| Formula | Space group | System | measured | Functional | Remark | Result |
|---|---|---|---|---|---|---|
| Sr3MnO4F | Cc | - | - | PBE+U | - | energy of formation -2.95 eV per atom |
| Ti4MoN5 | R-3m | -1.5% uniaxial strain along [0001] | - | PET-OMAD-S (machine-learned potential) | - | volume 9.3 Å³ per atom |
| AuGa2 | I4/mcm | - | AuGa2 (CaF2 type, Fm-3m): band gap 0 eV (a metal, no gap) | DFT (PBEsol) | - | calculated band gap 0.00 eV |
| L10 FePd | P4/mmm | spins ferromagnetic | Fe0.5Pd0.5 (alloy, Fm-3m): saturation moment per atom 1.604 μB | vdW-DF-C09 | - | net moment 1.62 μB per atom |
| Re2Se3Te | P3m1 | - | - | PW91 | doubtful: it includes the strain energy of another functional's geometry | energy of formation 0.05 eV per atom |
| rutile NbO2 | - | - | NbO2 (I41/a): volume 11.72 Å³/atom (diffraction) | DFT (PBE) | - | volume 12.0 Å³ per atom |
| LaNiSn | Pnma | - | c = 7.552 Å (polycrystal, Debye-Scherrer X-ray diffraction, on the paper's own axes) | DFT (PBE) | - | lattice constant a 7.811 Å; lattice constant b 4.742 Å; lattice constant c 7.325 Å |
| Li6BiAsO8 | P2 | - | - | DFT (PBEsol) | doubtful | hole mass (harmonic mean over directions) 1.997 m_e |